Computed values

PBE gives InScN2 (space group R-3m, #166) (biaxially strained by +3% in the (11-20) plane) a volume of 12.8 Å³/atom. PBEsol gives MoVN2 (space group P-3m1, #164) a volume of 9.1 Å³/atom. Experiment gives Cr2NiO4 (Fd-3m) a volume of 10.24 Å³/atom (302 K, diffraction). MACE-MPA-0 (machine-learned potential) gives Cr2NiO4 (space group Fd-3m, #227) a volume of 10.7 Å³/atom. r2SCAN gives rock salt NiH a volume of 6.3 Å³/atom. Experimentally, unstrained Pr2O3 (P321) has a volume of 15.40 Å³/atom (diffraction). SevenNet-0 (machine-learned potential) gives Pr2O3 (space group P-3m1, #164) (-1.5% strain applied along the [1-100] axis) a volume of 16.1 Å³/atom. PET-OMat-S (machine-learned potential) predicts that Al4MgCoO8 (space group F-43m, #216) has a volume of 9.8 Å³/atom. SevenNet-l3i5+D3(BJ) (machine-learned potential) predicts that InGaPAs (space group Pmm2) (-1.2% uniaxial strain along [010]) has a volume of 24.0 Å³/atom. When unstrained AlCuO2 (R-3m) is measured, the volume is 10.04 Å³/atom (diffraction). PBEsol gives AlCuO2 (space group Pna21, #33) (biaxially strained by +3% in the (010) plane) a volume of 11.2 Å³/atom.